Calculated properties

Within OFR2, InSb2Se4 (Cm) (R3m order) is found to have a density of states within about 0.4 eV of the Fermi energy of 0.382 states/eV per atom. tetragonal PuIn3 (P4/mmm) was studied in WC (remark: not the ground state), where its density of states within about 0.4 eV of the Fermi energy equals 2.014 states/eV per atom and its largest atomic spin magnetic moment equals 5.094 Bohr magnetons. Within HISS+SOC, tetragonal SnSeS (P4/mbm) is found to have a density of states within about 0.4 eV of the Fermi energy of 0.033 states/eV per atom. Within DFT (LDA), trigonal Ge8SiC7 (P3m1) (at 1 GPa) is found to have a density of states within about 0.4 eV of the Fermi energy of 0.235 states/eV per atom. L10 PtFe was studied in DFT-r2SCAN (remark: not the ground state), where its density of states within about 0.4 eV of the Fermi energy equals 0.878 states/eV per atom and its largest atomic spin magnetic moment equals 3.331 Bohr magnetons. Experimentally, PtFe (P4/mmm) has an ordered moment of 2.8 μB (for Fe, by neutron diffraction, on a bulk sample). tetragonal BaV5O8 (P4/m) (on the lattice of BaNb5O8) was studied in r2SCAN+D3(BJ), where its density of states within about 0.4 eV of the Fermi energy equals 0.314 states/eV per atom. Within SCAN+rVV10, trigonal Ta3Nb2MoC6 (P3m1) is found to have a density of states within about 0.4 eV of the Fermi energy of 0.379 states/eV per atom. ZrWCr4 (Pmma) was studied in DFT-r2SCAN, where its density of states within about 0.4 eV of the Fermi energy equals 0.972 states/eV per atom. tetragonal Rh3Ni3Ru2Al8 (P4/mmm) (P4/mmm order with 83% unlike pairs) was studied in DFT-PBEsol, where its density of states within about 0.4 eV of the Fermi energy equals 0.374 states/eV per atom and its configurational energy relative to the ordered P4/mmm structure containing 50% unlike pairs equals 16.33 meV atom⁻¹. orthorhombic Cu2CoGaSe4 (Fmm2) (spins up-up-down) was studied in DFT-PBEsol, where its density of states within about 0.4 eV of the Fermi energy equals 0.544 states/eV per atom, its spin polarization near E_F equals -0.81 %, its largest atomic spin magnetic moment equals 1.818 Bohr magnetons and its energy referenced to the solution from a parallel initial spin alignment equals 0.108 meV per Co atom. Within rev-vdW-DF2, monoclinic La4Zn4Al3In (Pm) is found to have a density of states within about 0.4 eV of the Fermi energy of 0.613 states/eV per atom. Cd2Ga2Sn3 (P-1) was studied in HSE12, where its density of states within about 0.4 eV of the Fermi energy equals 0.358 states/eV per atom. tetragonal PbCoS2 (P4/nmm) (spins alternating (110) planes) was studied in GAM, where its density of states within about 0.4 eV of the Fermi energy equals 0.579 states/eV per atom. R-phase NiTi (P-3) (+1.12% shear strain between [0001] and [1-100]) was studied in DFT-HSE06, where its density of states within about 0.4 eV of the Fermi energy equals 0.729 states/eV per atom. tetragonal BaFeO2H (P4/mmm) (spins up-up-down) was studied in DFT-r2SCAN, where its density of states within about 0.4 eV of the Fermi energy equals 0.276 states/eV per atom, its spin polarization near E_F equals -15.50 % and its largest atomic spin magnetic moment equals 3.655 Bohr magnetons. hexagonal La3InN2 (P6_3/mmc) (on the lattice of Y3InN2) was studied in optPBE-vdW, where its density of states within about 0.4 eV of the Fermi energy equals 0.660 states/eV per atom. HfVPb3S10 (P3m1) (on the lattice of HfVSn3S10) was studied in rev-vdW-DF2, where its density of states within about 0.4 eV of the Fermi energy equals 0.330 states/eV per atom, its spin polarization near E_F equals 47.73 % and its largest atomic spin magnetic moment equals 1.253 Bohr magnetons. Within DFT-r2SCAN, Mg2CdCu4O7 (R3m) is found to have a density of states within about 0.4 eV of the Fermi energy of 0.695 states/eV per atom. monoclinic HfZr7B4N4 (Cm) was studied in DFT-HSE06, where its density of states within about 0.4 eV of the Fermi energy equals 0.234 states/eV per atom. AgPtB (P-3m1) (-2% uniaxial strain along [11-20]) was studied in r2SCAN+D3(BJ)-ATM+SOC (remark: doubtful: the cells may differ in a second way, such as a distortion that only some of them made, so their differences needn't come from the stated change), where its density of states within about 0.4 eV of the Fermi energy equals 0.327 states/eV per atom. monoclinic BaSrIr2Rh4In8 (P2/m) was studied in mBEEF, where its density of states within about 0.4 eV of the Fermi energy equals 0.511 states/eV per atom. tetragonal Ta8SeS3 (I4mm) (at 3 GPa) was studied in r2SCAN+D3(BJ), where its density of states within about 0.4 eV of the Fermi energy equals 0.461 states/eV per atom. Within DFT-r2SCAN, trigonal Hf3TiBi2As2 (P-3m1) (P-3m1 order with 50% unlike pairs) is found to have a density of states within about 0.4 eV of the Fermi energy of 0.351 states/eV per atom and a total energy with respect to the P3m1-ordered phase of 0.020 meV atom⁻¹. trigonal Ti2SiMoC4 (P3m1) was studied in DFT-HSE06, where its density of states within about 0.4 eV of the Fermi energy equals 0.259 states/eV per atom. Within r2SCAN+rVV10, rhombohedral Ge3Bi2Te6 (R3m) (at 6 GPa) is found to have a density of states within about 0.4 eV of the Fermi energy of 0.247 states/eV per atom. trigonal Fe2Co3Ge (P-3m1) was studied in DFT-r2SCAN, where its density of states within about 0.4 eV of the Fermi energy equals 0.335 states/eV per atom, its spin polarization near E_F equals -12.25 % and its largest atomic spin magnetic moment equals 3.113 Bohr magnetons. Within DFT-HSE06, tetragonal As8O8Te3S (P4/mmm) is found to have a density of states within about 0.4 eV of the Fermi energy of 0.064 states/eV per atom. Within DFT-PBEsol, tetragonal Sr2Au10AlGa (P-4m2) is found to have a density of states within about 0.4 eV of the Fermi energy of 0.345 states/eV per atom. rhombohedral Al4V3C6 (R-3m) was studied in DFT-r2SCAN, where its density of states within about 0.4 eV of the Fermi energy equals 0.337 states/eV per atom. W2Fe3As (P63/mmc) (on the lattice of W2Fe3P) was studied in DFT-PBEsol, where its density of states within about 0.4 eV of the Fermi energy equals 1.239 states/eV per atom, its spin polarization near E_F equals -24.09 %, its largest atomic spin magnetic moment equals 0.653 Bohr magnetons, its magnetocrystalline anisotropy K per atom (K > 0 for an easy axis) equals -0.167 meV atom⁻¹, its uniaxial magnetocrystalline anisotropy constant K_u (positive for easy axis) equals -2.296 MJ/m³ and its orbital moment m_orb of the most strongly magnetic element equals 0.038 Bohr magnetons. Within r2SCAN+rVV10, Zr5Se6Te4 (P-3m1) (-0.5% biaxial strain in the (0001) plane) is found to have a density of states within about 0.4 eV of the Fermi energy of 0.230 states/eV per atom, a ΔE vs. the undeformed cell of 0.448 meV atom⁻¹ and an average in-plane stress (tensile positive) of -0.507 GPa. monoclinic VSn2TaTe7Se (Pm) was studied in r2SCAN-L, where its density of states within about 0.4 eV of the Fermi energy equals 0.509 states/eV per atom.